Computed values

[PBEsol] C40 tantalum disilicide [No. 180]: unit-cell edge length a = 4.761 Å, lattice constant c = 6.550 Å, ρ = 9.186 g/cm^3, nearest-neighbor distance averaged over all atoms = 2.564 Å, minimum pair distance r_min around Ta sites = 2.597 Å; vs experimental value: a = 4.782, c = 6.569 Å (CrSi2 type, hexagonal), density 9.1 g/cm³ (ceramic, 298 K)
[CHGNet 0.3.0 (machine-learned potential)] Ba2Ti2Fe2As4O [I4/mmm], +2.4% biaxial strain in the (001) plane: volume per atom = 20.7 Å³ per atom; vs experimental value: unstrained Ba2Ti2Fe2As4O (I4/mmm): volume 20.16 Å³/atom (298 K, diffraction)
[HSE06@PBE] hexagonal magnesium monosulfide [No. 186], biaxial ε∥ = -2.4%, (0001) plane: computed Eg = 4.70 eV
[GFN1-xTB (tight binding)] WMoS4 [P-6m2], +1% uniaxial strain along [11-20] (remark: doubtful: it relaxed to a cell whose proportions differ from the given one's by over 8%): harmonic mean of the directional hole effective masses = 0.711 m_e, ΔE vs. the undeformed cell = 0.870 meV atom⁻¹, longitudinal stress in uniaxial tension (+) or compression (−) = 1.608 GPa
[PBE] monoclinic MnFe7 [No. 10], biaxial ε∥ = +1%, (001) plane: volume per atom = 11.6 Å³ per atom
[PBE] In2ScAlN4 [Cm], +1% uniaxial strain along [100]: volume per atom = 14.3 Å³ per atom
[r2SCAN] HfZrTi2NbN5 [Imm2]: distance from Hf to its farthest first-shell neighbor = 2.251 Å
[PET-OMat-S (machine-learned potential)] TaNb2W3 [P1]: S-wave velocity of the polycrystalline material = 2.122 km s⁻¹, Debye temperature from elastic constants = 276.1 K
[r²SCAN+D3(BJ)] SiH [P-3m1], -1% biaxial strain in the (0001) plane: unit-cell edge length a = 3.822 Å, ρ = 1.531 g/cm^3, nearest-neighbor distance averaged over all atoms = 1.487 Å, minimum first-shell coordination distance d_min of H = 1.487 Å, distance from H to its farthest first-shell neighbor = 1.487 Å, out-of-plane strain normal to (0001) = 0.929 %; vs experimental value: unstrained SiH (P-3m1): a = 3.83, c = 5.4 Å (diffraction)
[PBEsol] monoclinic In3Al3P4As2 [No. 8], (010) in-plane biaxial strain of +1.6%, no out-of-plane cell relaxation: harmonic mean of the directional hole effective masses = 0.220 m_e, ΔE vs. the undeformed cell = 6.168 meV atom⁻¹, mean biaxial stress (tension positive) = 2.562 GPa
[r2SCAN] orthorhombic Mn2FeCo [No. 47], biaxial ε∥ = +1.5%, (001) plane: net spin moment = 1.71 μB per atom
[HSE06@PBE] OII-hafnium(IV) oxide, (100) in-plane biaxial strain of -2.25%, no out-of-plane cell relaxation: computed direct band gap = 5.010 eV; vs experimental value: unstrained HfO2 (phase not stated): smallest direct gap 5.9 eV
[LDA] monoclinic SnPb3Se3Te [No. 6] (remark: doubtful: it includes the strain energy of another functional's geometry): formation energy = -0.41 eV/atom
[LDA] rhombohedral ordered In1.5Al0.5O3 [No. 146]: low-frequency dielectric constant = 12.3
[PBE] orthorhombic Ce4AuPdCu2 [No. 47], under 2 GPa: D(E) averaged from about 0.2 eV below to about 0.2 eV above EF = 2.180 states/eV per atom
[PBEsol] trigonal YScInN3 [No. 156], -3% axial strain in the [0001] direction: harmonic mean of the directional hole effective masses = 0.584 m_e, ΔE vs. the undeformed cell = 10.89 meV atom⁻¹, longitudinal stress in uniaxial tension (+) or compression (−) = -8.875 GPa